Simulation summary

Crystal  Space group  Functional  Remark  net magnetic moment μ [μB/atom]  expt.
1T-chromium ditelluride  -  r²SCAN+U+rVV10  -  0.00  saturation moment per atom 0.7 μB (magnetisation)
hexagonal Zn₂GeON₂  P6₃mc, no. 186  r²SCAN  -  0.00  -
Nb2P4O15  P21  r²SCAN  -  0.00  -
rhombohedral Ba₂Mg₁₅Al₂  R-3m, no. 166  r²SCAN+rVV10  -  0.00  -
tetragonal Zr₇WMo₈O₃₂  I-42m, no. 121  r²SCAN+U  -  0.38  -
triclinic TlSnS₃  P-1, no. 2  r²SCAN  -  0.00  -
orthorhombic SrCuScTe₃  Cmcm, no. 63  HSE06+D3  -  0.00  -
tetragonal Mg₂VO₄  I4₁/amd, no. 141  r²SCAN  the magnetic order is undecided  0.14  -
rhombohedral Np₂NiIr₃  R-3m, no. 166  r²SCAN  -  1.22  -
monoclinic Ba₅Pd₂  C2/c, no. 15  r²SCAN  -  0.00  -
monoclinic zirconium tritelluride (ZrTe₃)  P2₁/m, no. 11  optB88-vdW  -  0.00  -
trigonal Rb₂₄La₇VSb₁₆O₄₈  P-3m1, no. 164  r²SCAN  the magnetic order is undecided  0.02  -
cubic Bi₄Ir₆O₁₉  I23, no. 197  r²SCAN  the magnetic order is undecided  0.06  -
tetragonal Zr₂₁S₈  I4/m, no. 87  r²SCAN  -  0.00  -
monoclinic AgCd₂GaSe₄  Cm, no. 8  r²SCAN+rVV10  -  0.00  -
orthorhombic TiAu₃  Pmmn, no. 59  r²SCAN  -  0.00  -
Ti15ReS32  Cm  r²SCAN  -  0.00  -
monoclinic Sb₂AsS₂  C2/m, no. 12  r²SCAN+rVV10  -  0.00  -
triclinic sodium plumbite (Na₂PbO₂)  P-1, no. 2  r²SCAN+rVV10  -  0.00  -
Ac2TlGe2  P4/mbm  r²SCAN  -  0.00  -
monoclinic HoCu₁₁Si  C2/m, no. 12  r²SCAN  4f moments left out  0.00  -
rock-salt ZrC  Fm-3m  r²SCAN  -  0.00  -
hexagonal Rb₃Bi  P6₃/mmc, no. 194  optB86b-vdW  -  0.00  -
Pt3Bi2Se2  C2/m  r²SCAN  -  0.00  -
trigonal Nb₂IrTe₆  P-31m, no. 162  r²SCAN+rVV10  -  0.15  -
InAsO3  Pnma  HSE06+D3  -  0.00  -
monoclinic CrMn₈Ni₉Al₁₈  C2/m, no. 12  r²SCAN  -  0.68  -
orthorhombic Co₂CuSnGe  Pmma, no. 51  r²SCAN+rVV10  -  0.22  -
magnesioferrite (magnesium ferrite)  -  HSE06  -  1.43  saturation moment per atom 0.157 μB (spinel, 0 K)
orthorhombic pentafluorophenylsilver (AgC₆F₅)  Cmcm, no. 63  r²SCAN+rVV10  -  0.00  -
orthorhombic Ge₂Te₂S  Fdd2, no. 43  r²SCAN+rVV10  -  0.00  -
TaRhGa  P-62m  r²SCAN  -  0.00  -